Formula & Symmetry & Case & Method & Remark & Result & measured \\
\hline
GaGeSbTe$_4$ & R3m & 2D slab, layer count 2 & rev-vdW-DF2 & - & nearest-neighbor distance averaged over all atoms 2.914 angstrom; z$_{max}$ − z$_{min}$ of the atomic positions 23.79 angstrom; mean interlayer spacing ⟨d⟩ 13.29 angstrom & - \\
ScGaAl2N4 & Pm & C substituting for N (next to 3 Al and 1 Sc), under +3% of biaxial strain in the (010) plane ({11-20} on the underlying hexagonal axes), 1 in 16 & MACE-MPA-0 (machine-learned potential) & - & ΔE$_{sub}$ 3.0 eV & - \\
L10 NiFe & P4/mmm & (110) surface, 8.9 Å film & DFT (PBE) & - & net spin moment 1.7 μB/atom & - \\
BiSb$_3$Se$_2$Te$_4$ & - & 2D slab & PBE+D3 & - & ionization potential (IP) 5.1 eV & - \\
In2SeS & R3m & - & r2SCAN+D4 & - & conduction-band effective mass 0.15 m_e & - \\
Al$_3$AsGaSb$_3$ & Pm & - & r2SCAN meta-GGA & - & m$_h$* (harmonic average over directions) 0.212 m_e; Voigt–Reuss–Hill shear modulus 34.74 GPa; Young's modulus (Voigt–Reuss–Hill average) 87.22 GPa; enthalpy of mixing ΔH$_{mix}$ from the Pm end members GaAl$_3$Sb$_4$ and GaAl$_3$As$_4$ 24.20 meV per atom; Poisson's ratio from the Hill-averaged bulk and shear moduli 0.255; estimated Vickers hardness (empirical correlation) 5.246 GPa & - \\
zinc-blende AsGa & F$\bar{4}$3m & (110) surface plane, 12.2 Å slab & PBE0@PBE & - & electron affinity 3.5 eV & electron affinity 4.07 eV (single crystal, (110) face, photoelectric threshold minus gap) \\
gamma-GaSe & R3m & 2D slab, layer count 2 & r2SCAN+D4 & - & ionization potential (IP) 5.7 eV & GaSe (phase not stated): ionisation energy 5.4 eV \\
ScSe$_2$Tl & R$\bar{3}$m & - & HSEsol & - & computed lowest direct band-gap energy E$_{dir}$ 1.806 eV & - \\
Al$_3$As$_3$Ga$_2$P$_2$ & Cm & Si substitutional on Al (site 3 of 3), x_Si = 11.1% & DFT (PBEsol) & - & a-axis length 13.07 angstrom; lattice parameter b 3.943 angstrom; c lattice constant 9.645 angstrom; mean dopant-site bond length (CN = 4) 2.359 angstrom; volumetric strain based on volume per atom -0.815 % & - \\
Ni$_3$Sn$_4$ & C2/m & (110) surface plane, 11.4 Å slab & r2SCAN meta-GGA & - & vacuum work function 4.5 eV & - \\
Al$_2$InO$_6$Sc & R3 & Si substitutional on Al (site 1 of 2), x_Si = 12.5% & DFT (PBEsol) & doubtful & cell spin magnetic moment 0.407 μB; largest atomic spin magnetic moment 0.036 μB & - \\
corundum-type In2O3 & R-3c & - & DFT (PBEsol) & - & cell volume per atom 13 Å³ per atom & volume 12.61 Å³/atom (diffraction) \\
Ge$_2$SiSn$_3$ & P3m1 & As substitutional on Si, 1-in-4 replacement & PET-OMat-S (machine-learned potential) & - & ΔE$_{sub}$ -0.2 eV & - \\
CdMgSe$_2$ & R3m & (11$\bar{2}$0) surface plane, 6.4 Å slab & MACE-MPA-0+D3(BJ) (machine-learned potential) & - & surface formation energy 0.6 J m-2 & - \\
MoS$_2$Se$_2$V & P$\bar{6}$m2 & - & revPBE & - & DOS within ~0.4 eV of E$_F$ 0.193 states/eV per atom; spin polarisation in the vicinity of the Fermi level -15.17 %; largest atomic spin magnetic moment 0.982 μB & - \\